Calculated properties

DFT-LDA run on HfSn₂S₆ [C2/m, no. 12], two-dimensional crystal, 2 layers finished: theoretical smallest valence-to-conduction band gap at the same k-point = 1.140 eV
DFT (PBEsol) run on LaHg₂ [P6/mmm, no. 191] finished: mean atomic volume = 25.3 Å³ per atom; vs expt.: volume = 25.83 Å³/atom (diffraction)